Simulation summary

According to DFT-PBEsol, zinc-blende ZnS (under +3% shear between [110] and [001]) (remark: without LO-TO splitting) has a highest-frequency Γ mode without LO–TO splitting of 283 cm⁻¹. When unstrained ZnS (F-43m) is measured, the highest zone-centre phonon is 277 cm⁻¹ (Raman scattering at room temperature). At the GFN1-xTB (tight binding) level, rock-salt TiN (Fm-3m, cubic) (remark: without LO-TO splitting) shows a highest-frequency Γ mode without LO–TO splitting of 286 cm⁻¹. At the MACE-MPA-0 (machine-learned potential) level, CrMoN2 (P3m1) (remark: without LO-TO splitting) shows a highest-frequency Γ mode without LO–TO splitting of 588 cm⁻¹. At the PET-OMat-S (machine-learned potential) level, tetragonal PbTiO<sub>3</sub> (uniaxial [001] strain of +0.8%) (remark: without LO-TO splitting) shows a highest-frequency Γ mode without LO–TO splitting of 757 cm⁻¹. In experiments on unstrained PbTiO3 (tetragonal, P4mm), the highest zone-centre phonon is 794 cm⁻¹ (single crystal, A1(LO3) mode, Raman).